First-principles data

Calculations on RbSnAs (R3m, #160) with mBJ yield a harmonic mean of the directional hole effective masses of 0.531 m_e. With HSE06, we obtain for CoSi2Al6 (P-62m, #189) (on the lattice of CoGa2Al6) a DOS within ~0.2 eV of E_F of 0.302 states/eV per atom. Calculations on CdSn3Se4 (P4/mmm) with LDA yield a frequency of the lowest Γ-point optical mode (negative values denote imaginary frequencies) of 26.30 cm⁻¹. With PBEsol, we obtain for SrSiO3 (Pm-3m) (at 10 GPa) a cell volume per atom of 9.3 Å³/atom. In the lab, SrSiO3 (C2/c) at ambient pressure shows a volume of 14.87 Å³/atom (293 K, diffraction). Calculations on HfVSi (P4/nmm, #129) with OFR2 yield a cell volume per atom of 15.6 Å³/atom. Calculations on NiS2 (nickel disulphide) (Pnnm, #58) (on the lattice of NiSe2) with r²SCAN (remark: without LO-TO splitting) yield a highest phonon wavenumber at q = 0 (without LO–TO splitting) of 373 cm⁻¹. Experiment gives unstrained NiS2 (Pa-3) a highest zone-centre phonon of 490 cm⁻¹ (Raman). Calculations on WVN (P3m1, #156) with r2SCAN+SOC yield a ΔH_f of -0.47 eV atom⁻¹. With PBEsol, we obtain for Cd2La2Sb2N (I4/mmm, #139) a C33 of 126.2 GPa, a C44 of 20.83 GPa, a ν_H of 0.288, a longitudinal sound velocity v_l (polycrystalline) of 3.731 km/s, a speed of sound (shear waves, polycrystal) of 2.037 km/s and an elastic Debye temperature θ_D of 231.5 K. With BEEF-vdW, we obtain for Pb3CdTe4 (Pmmm, #47) (+2% biaxial strain in the (001) plane) (remark: without LO-TO splitting) a highest phonon wavenumber at q = 0 (without LO–TO splitting) of 106 cm⁻¹. With PBEsol, we obtain for Cu3Au-type Ni3In (remark: without LO-TO splitting) a highest phonon wavenumber at q = 0 (without LO–TO splitting) of 257 cm⁻¹. With PET-OMat-S (machine-learned potential), we obtain for Hf2AlC MAX phase (P63/mmc) (remark: without LO-TO splitting) a highest phonon wavenumber at q = 0 (without LO–TO splitting) of 597 cm⁻¹. Calculations on CrC (Cmcm) (on the lattice of CrB) with PBEsol yield a DOS within ~0.2 eV of E_F of 0.761 states/eV per atom and an avg. Fermi velocity v_F of 3.116 10⁵ m/s.